First-principles data

Within WC, In4Al3P4Bi3 (R3m) (on the lattice of In4Al3P4Sb3) is found to have a computed band gap of 0.00 eV.

Within evGW0@r²SCAN, MgLiKSe₂ (I4̄m2, No. 119) is found to have a computed band gap of 4.43 eV.

Within MACE-MPA-0 (machine-learned potential), NbSi₃C₄ (P3m1, No. 156) is found to have a volume of 11.5 Å³/atom.

GaZn₂AuSr (Imm2, No. 44) was studied in HSE06, where its lowest optical phonon at the zone centre (negative if imaginary) equals 60.07 cm⁻¹.

SnHgPbS₃ (P3m1, No. 156) was studied in PBEsol, where its energy of formation equals -0.36 eV/atom.

Within r2SCAN, MoWTa₂C₂ (Pm, No. 6) is found to have an energy of formation of -0.41 eV/atom.

Within PET-OMAD-S (machine-learned potential), beta-Ta₂H is found to have a volume of 12.7 Å³/atom.

Al6P2AsSb3 (P3m1) (+1.5% biaxial strain in the (11-20) plane) was studied in vdW-DF3-opt2, where its computed band gap equals 0.17 eV.

Ca₂MgS₃ (Immm, No. 71) was studied in r2SCAN, where its transverse speed of sound in a polycrystal equals 4.126 km/s and its elastic Debye temperature equals 490.3 K.

Zn4Se2STe (Pm) was studied in PBEsol, where its energy of formation equals -0.60 eV/atom.

Within MACE-MPA-0 (machine-learned potential), Ag₂CuGd₃O₆ (C2/m, No. 12) is found to have a volume of 17.3 Å³/atom.

Hg₂BeTeSe₂ (Cmc2₁, No. 36) was studied in MACE-MPA-0+D3(BJ) (machine-learned potential), where its transverse speed of sound in a polycrystal equals 1.569 km/s and its elastic Debye temperature equals 177.0 K.

Within MS0, YO₂ (Amm2, No. 38) is found to have a volume of 12.8 Å³/atom. Experimentally, YO2 (P21/c) has a volume of 17.16 Å³/atom (diffraction).

hexagonal Mn3Ge (P63/mmc) (-1.2% biaxial strain in the (11-20) plane) was studied in r2SCAN, where its volume equals 13.8 Å³/atom.

MoGdN₃ (Cmcm, No. 63) was studied in r2SCAN (remark: doubtful), where its hole mass (harmonic mean over directions) equals 0.778 m_e.

GaAuNi₂ (P4/mmm, No. 123) (ε_biax = -2.4% in the (001) plane) was studied in PET-OMat-S (machine-learned potential), where its volume equals 13.1 Å³/atom.

Ga2Al2N3P (P3m1) (+1.6% biaxial strain in the (0001) plane) was studied in HSE12s, where its computed band gap equals 0.00 eV.

Within HSE06, Cd₆PtPdSr₂ (Amm2, No. 38) is found to have an energy of formation of -0.44 eV/atom.

Within r2SCAN, Sn₂Pb₃Se₄Te (R3m, No. 160) is found to have a lattice constant a of 4.370 Å, a lattice constant c of 53.96 Å and a density of 7.272 g/cm³.

Within PBEsol, rhombohedral FeBiO₃ (R3c, No. 161) is found to have a lowest optical phonon at the zone centre (negative if imaginary) of 89.71 cm⁻¹.

GeSi₇C₂ (R3m, No. 160) (ε_biax = -1% in the (0001) plane) was studied in r2SCAN (remark: without LO-TO splitting), where its top optical phonon equals 755 cm-1.

AlZnB₄ (Immm, No. 71) was studied in MVS, where its density of states within about 0.2 eV of the Fermi level equals 0.119 states/eV per atom.

Within HISS, Y4Hf3ZrP4 (C2/m) is found to have a density of states within about 0.4 eV of the Fermi level of 0.673 states/eV per atom.

AcRbSe₂ (P6₃/mmc, No. 194) was studied in r2SCAN, where its static permittivity equals 10.7.